We ran DFT (PBEsol) on antifluorite sodium monosulfide (+2% (001) biaxial strain) and found that its theoretical minimum direct band gap is 2.304 eV.
When CdS (F-43m) at ambient pressure is measured, the volume is 24.81 Å³/atom (diffraction). We ran DFT (PBEsol) on cubic cadmium monosulfide (F-43m, cubic) (at 1 gigapascals) and found that its volume is 24.2 Å³ per atom.
Experiment gives CdTe (F-43m) a hole mass of 0.66 m_e (zincblende, 77 K). When zinc-blende CdTe (F-43m) is calculated with DFT (PBE), the hole effective mass (harmonic mean over directions) is 0.139 m_e.
In the lab, HfN (Fm-3m) shows a plasma energy of 8.09 eV (film, 295 K, Drude-Lorentz fit to published optical spectra). We ran DFT (PBEsol) on rock-salt hafnium(III) nitride (under uniaxial strain of +1.6% in the [110] direction, other dimensions fixed) and found that its average DOS within approximately ±0.2 eV of the Fermi level is 0.306 states/eV per atom, its average Fermi velocity is 10.79 10⁵ m/s, its ħω_p (directional average) is 9.204 eV, its direction-averaged ρλ is 6.502 10⁻¹⁶ Ω m², its energy relative to the unstrained structure is 4.378 meV per atom and its uniaxial stress σ (positive in tension) is 7.510 GPa.
When tetragonal RuNiSi2 (P4/mmm, tetragonal) is calculated with r2SCAN meta-GGA, the lowest zone-center optical phonon frequency (negative if imaginary) is 123.0 cm⁻¹.
When layered LiRhO2 is calculated with HSE06@PBE, the theoretical band gap Eg is 3.27 eV.
In experiments on TiAl (tetragonal P4/mmm), a = 2.831, c = 4.067 Å (phase in multiphase Ta-doped Ti-Al alloy, XRD Rietveld refinement). In experiments on unstrained TiAl (γ, P4/mmm), the density is 3.7 g/cm³. We ran DFT (PBEsol) on γ-TiAl (P4/mmm) (-2.4% uniaxial strain along [110]) and found that its a-axis length is 2.776 angstrom, its lattice parameter c is 4.071 angstrom, its ρ_calc is 3.964 g/cc, its mean nearest-neighbour (NN) spacing is 2.776 angstrom, its shortest Ti nearest-neighbour distance is 2.776 angstrom and its longest Ti–neighbour distance in the first coordination sphere is 2.850 angstrom.
When cubic LaPb3 (Pm-3m, cubic) (at 2 gigapascals) is calculated with DFT (PBEsol) (remark: doubtful), the average Fermi velocity is 5.360 10⁵ m/s.
Measurements on Pt (Fm-3m) find a volume of 15.09 Å³/atom (diffraction). We ran DFT-LDA on Pt (platinum) and found that its volume is 14.7 Å³ per atom.
In the lab, TaP2 (C2/m) shows a density of 8.41 g/cm³ (NbAs2 type) and a = 8.869, b = 3.269, c = 7.499 Å (single crystal, single-crystal X-ray diffraction, on the paper's own axes). When TaP2 (C2/m) is calculated with DFT (PBEsol), the ρ_calc is 8.632 g/cc, the mean nearest-neighbour (NN) spacing is 2.445 angstrom, the a-axis length is 8.824 angstrom, the lattice parameter b is 3.247 angstrom, the lattice parameter c is 7.473 angstrom and the interaxial angle β in the conventional cell is 119.2 °.
Experiment gives GaAs (zincblende, F-43m) at ambient pressure a = 5.653 Å (table headed low temperature) and a density of 5.36 g/cm³. We ran DFT (PBEsol) on zinc-blende GaAs (F-43m) (at 8 GPa) and found that its a-axis length is 5.488 angstrom, its ρ_calc is 5.812 g/cc, its mean nearest-neighbour (NN) spacing is 2.377 angstrom, its shortest As nearest-neighbour distance is 2.377 angstrom, its longest As–neighbour distance in the first coordination sphere is 2.377 angstrom and its relative change in volume ΔV/V0 is -8.844 %.
In experiments on Mo (Im-3m), the product of resistivity and mean free path is 6.2 10⁻¹⁶ Ω m² (film, 295 K, by Fuchs' model, Fuchs-Sondheimer fit of resistivity against thickness). In experiments on unstrained Mo (Im-3m), the plasma energy is 7.5 eV and the plasma energy is 5.78 eV (from infrared Drude fit, optical). When Mo (Im-3m) (+1.6% biaxial strain in the (001) plane) is calculated with DFT-LDA, the average DOS within approximately ±0.2 eV of the Fermi level is 0.641 states/eV per atom, the average Fermi velocity is 7.772 10⁵ m/s, the ħω_p (directional average) is 8.634 eV, the in-plane Drude plasma frequency is 8.579 eV, the unscreened plasma frequency along c is 8.742 eV and the direction-averaged ρλ is 5.984 10⁻¹⁶ Ω m².